First-principles data

| Compound | Symmetry | Case | Functional | Remark | Result | lab value |
|---|---|---|---|---|---|---|
| BaCu4P2 | C2/m | (110) surface, 11.4 Å film | HSEsol+SOC | doubtful: it includes the strain energy of another functional's geometry | surface energy 0.91 J/m2 | - |
| Yb3AuIn3Ge2 | P-62m | - | DFT (PBEsol) | - | calculated band gap 0.00 eV | band gap = 0 eV (metallic, no gap) |
| Pd$_{2}$Ni$_{3}$GeSi$_{3}$ | Amm2 | (010)-oriented surface, film thickness 21.5 Å | vdW-DF3-opt2 | - | density of states within about 0.2 eV of the Fermi level 0.434 states/eV per atom | - |
| Ni$_{4}$Au$_{2}$Ag$_{3}$ | C2/m | - | DFT (PBEsol) | - | formation energy 0.17 eV/atom | - |
| trirutile zinc tantalate | - | - | HSE06 hybrid DFT | - | formation energy -2.67 eV/atom | - |
| SrSiO$_{3}$ (strontium metasilicate) | Pna2$_{1}$ | - | MACE-MPA-0 (machine-learned potential) | - | lowest optical phonon at the zone centre (negative if imaginary) 17.33 cm⁻¹ | - |
| Mg$_{2}$LaCd$_{3}$ | Amm2 | - | r2SCAN meta-GGA | - | calculated band gap 0.00 eV | - |
| VAlO$_{3}$ | P2$_{1}$/m | (100)-oriented surface, film thickness 9.8 Å | DFT (PBEsol) | not the ground state | surface energy 1.41 J/m2 | - |
| HfPtS$_{4}$ | C2/m | sheet, 1L nanosheet | HSE06+D3(BJ) | - | electron affinity 4.54 eV | - |
| CoNi2Au3Sn6 | C2/m | - | r2SCAN meta-GGA | - | lattice constant a 12.75 Å; lattice constant b 4.122 Å; lattice constant c 8.886 Å; β of the conventional cell 92.25 ° | - |
| Ag2In2SeTe3 | C2 | I substituting for Te (site 1 of 2), 1 in 12 | DFT-LDA | - | calculated gap between filled and empty levels 0.000 eV | - |
| β-nickel(II) pyrophosphate | - | neutral vacant O site (site 2 of 3), periodic cell with 33 atoms | r2SCAN+rVV10 | not the ground state | net spin moment of the cell 12 μB; largest spin moment on one atom 1.737 μB | - |
| PbTi3O7 | P21/m | Sn substituting for Pb, 1 in 4 | PBEsol0 | - | calculated widest gap near the Fermi level 3.339 eV; calculated gap between filled and empty levels 3.339 eV | - |
| TaMoO4 | Cmmm | - | HSE06 hybrid DFT | - | density of states within about 0.2 eV of the Fermi level 0.434 states/eV per atom | - |
| K$_{2}$LiRhH$_{6}$ | Fm$\bar{3}$m | - | DFT (PBEsol) | - | shear modulus (Hill average) 19.72 GPa; Young's modulus (Hill average) 49.57 GPa; elastic constant C11 46.05 GPa; elastic constant C12 27.93 GPa; elastic constant C44 32.97 GPa; highest zone-centre vibration of the computed cell 1791 cm⁻¹ | - |
| Fe$_{3}$CoPtNi | P4mm | (110)-oriented surface, film thickness 5.6 Å | DFT (PBEsol) | doubtful | spin polarisation near the Fermi level -50.57 % | - |